Rb2Pd in Fm-3m
functional: PBE
computed band gap Eg: 0.87 eV

Lu2Th2O7 in Fd-3m
functional: DD-r2SCANH with spin-orbit coupling
smallest vertical gap relative to the band gap Eg, both from DD-r2SCANH: 0.00 eV

BaCu2In2Se5 in P222_1
functional: HSEsol
net magnetization: 0.00 Bohr magnetons per atom

Rb3Na2Y5O10 in P-1
functional: r2SCAN
ρ_calc: 4.66 g/cm³
crystal binding energy relative to isolated atoms: 5.61 eV atom⁻¹

Ga4HfO8 in C2/m
functional: HSE06
formation energy from the elements: -2.32 eV atom⁻¹

Sc4UN5 in I4/mmm
functional: r2SCAN
formation energy from the elements: -2.00 eV atom⁻¹

LaCe2I2Br5 in I4/mmm
functional: HSE06
net magnetization: 0.30 Bohr magnetons per atom

AgLaS in P4/nmm
functional: HSE06
computed band gap Eg: 0.00 eV

LiMgBO3 in P-1
functional: HSE06
net magnetization: 0.00 Bohr magnetons per atom

AgTiF6 in P2_1/c
functional: r2SCAN
average volume per atom: 13.4 Å³/atom
experiment: AgTiF6 (P-1): volume = 14.10 Å³/atom (diffraction)

SrNi2 in Fd-3m
functional: r2SCAN
modulus of rigidity (G): 31 GPa
elastic modulus (E): 83 GPa

SrCu2O2 in I41/amd
functional: r2SCAN
electronic part of the relative permittivity at the r²SCAN level: 5.57

Ti2MoSbTe6 in P-3m1
functional: r2SCAN+D4
ρ_calc: 6.43 g/cm³
formation energy ΔEcp relative to the most competing phases: 42 meV atom⁻¹
N(EF): 0.32 per eV per atom

Na2RuVO6 in P1
functional: r2SCAN
ρ_calc: 4.55 g/cm³
formation energy ΔEcp relative to the most competing phases: 77 meV atom⁻¹
crystal binding energy relative to isolated atoms: 4.90 eV atom⁻¹

Li2RuSbO6 in R-3
functional: r2SCAN
average volume per atom: 10.9 Å³/atom

SrOs2O6 in Pmma
functional: r2SCAN
average volume per atom: 12.8 Å³/atom